At the HSEsol level, K7LiCa8Bi8Cl48 (P1) shows a calculated energy band gap of 4.94 eV.
According to HSE06, CdWN2 (P6_3/mmc, no. 194) has a calculated energy band gap of 0.00 eV.
According to r²SCAN, Ca2BiF2 (I4/mmm, no. 139) has a calculated energy band gap of 0.00 eV.
According to HSE06, CaHfN2 (I4_1/amd, no. 141) has a calculated energy band gap of 1.07 eV.
At the HSE06 level, GeSiTe3 (P-1, no. 2) shows a calculated energy band gap of 1.58 eV.
According to HSE06+D3, BaCu2Se2 (Pnma, no. 62) has a calculated energy band gap of 1.70 eV. Experimentally, it has a band gap of 1.63 eV (diffuse reflectance).
According to HSE06, chalcopyrite BeGeN2 has a calculated energy band gap of 4.46 eV. As measured, BeGeN2 (Pmc21) has a band gap of 4.9 eV (powder, diffuse reflectance).
According to HSE06, ScTe2 (Pnma) has a calculated energy band gap of 0.89 eV.
According to r2SCAN0, ordered Ba0.125Sr0.875ZrB2O6 (R-3, no. 148) has a calculated energy band gap of 7.72 eV.
At the r²SCAN level, CsK2Sc(PO4)2 (P-3m1, no. 164) shows a calculated energy band gap of 4.74 eV.
According to r2SCANh, PbMg4Ti5O16 (Cm, no. 8) has a calculated energy band gap of 3.37 eV.
According to r2SCANh, ordered Ag2ZnSiSe3.875S0.125 (P1, no. 1) has a calculated energy band gap of 2.05 eV.
According to r²SCAN, LiPtGa2 (Fm-3m) has a calculated energy band gap of 0.00 eV.
At the HSE06 level, Zn(IO3)2 (P2_1, no. 4) shows a calculated energy band gap of 4.92 eV. As measured, it has a band gap of 3.9 eV (powder, optical absorption edge).
At the DD-r2SCANH with spin-orbit coupling level, yavapaiite-type BaGe(PO4)2 (C2/m) shows a calculated energy band gap of 8.84 eV.
At the DD-r2SCANH with spin-orbit coupling level, CsSbF6 (R-3, no. 148) shows a calculated energy band gap of 11.48 eV.